Simulation summary

Ba8Pd3Cu (R-3m), In substituting for Pd, 1 in 6 / r2SCAN / density of states within about 0.4 eV of the Fermi energy 0.853 states/eV per atom
hexagonal Mn3Ge (P6_3/mmc) / HSE06 / density of states within about 0.4 eV of the Fermi energy 0.523 states/eV per atom / spin polarization near EF -49.78 % / largest single-site spin moment (m_max) 3.991 μ_B [measured: ordered moment 2.2 μB (hexagonal, breathing kagome, for Mn, 10 K, polarized neutron diffraction)]
tetragonal YPd5Ga (P4/mmm), neutral Ga self-interstitial, supercell size: 28 atoms / r2SCAN / density of states within about 0.4 eV of the Fermi energy 0.210 states/eV per atom
cubic perovskite SrFeO3 (Pm-3m) / PBEsol+SOC / density of states within about 0.4 eV of the Fermi energy 0.247 states/eV per atom / largest single-site spin moment (m_max) 2.770 μ_B / magnitude of the largest atomic orbital magnetic moment 0.019 μ_B [measured: ordered moment 2.7 μB (cubic perovskite, for Fe, spiral order, near-stoichiometric oxygen)]
V3B2 (P4/mbm), Li substituting for V (12-fold site), 1 in 18 / PBEsol / density of states within about 0.4 eV of the Fermi energy 0.447 states/eV per atom
Au6AgIn3 (P21/m), neutral Au-on-In antisite (next to 1 Ag and 8 Au), 40-atom cell / HSE06 / density of states within about 0.4 eV of the Fermi energy 0.268 states/eV per atom
monoclinic Nb6Mo5Co (C2/m), neutral Mo vacancy (site 2 of 3), supercell size: 24 atoms / PBEsol / density of states within about 0.4 eV of the Fermi energy 0.768 states/eV per atom
hexagonal NbMo2C3 (P-62c) / LDA / density of states within about 0.4 eV of the Fermi energy 0.464 states/eV per atom
tetragonal Ca8Pt5Au (I-4), neutral Pt vacancy (site 1 of 2), supercell size: 28 atoms / HSE06 / density of states within about 0.4 eV of the Fermi energy 0.359 states/eV per atom
rhombohedral CaSn2 (R-3m), In at the Sn position (6-fold site), 6.25% In doping / HSE03 / density of states within about 0.4 eV of the Fermi energy 0.111 states/eV per atom
A-site-ordered perovskite CaMn3V4O12 / PBEsol / density of states within about 0.4 eV of the Fermi energy 0.495 states/eV per atom / spin polarization near EF 46.28 % / largest single-site spin moment (m_max) 3.603 μ_B
Ge5Si2C (Pm) / r2SCAN+rVV10+SOC / density of states within about 0.4 eV of the Fermi energy 0.092 states/eV per atom
triclinic Ni6Au2Sn4BiSb (P1) / HSE06 / density of states within about 0.4 eV of the Fermi energy 0.340 states/eV per atom / energy of mixing ΔE_mix (reference states: Ni3AuSn2Sb and Ni3AuSn2Bi, both in space group Cm) 0.440 meV atom⁻¹
PtAu3 (Pmm2) / OFR2 / density of states within about 0.4 eV of the Fermi energy 0.443 states/eV per atom
orthorhombic Ru6Al5P (Immm), neutral Al vacancy (site 1 of 3), supercell size: 24 atoms / optB88-vdW / density of states within about 0.4 eV of the Fermi energy 0.726 states/eV per atom
hexagonal TaW3N4 (P-6m2), S at the N position (next to 3 Ta and 3 W), substituted fraction x = 1/16 / HSE06 / density of states within about 0.4 eV of the Fermi energy 0.312 states/eV per atom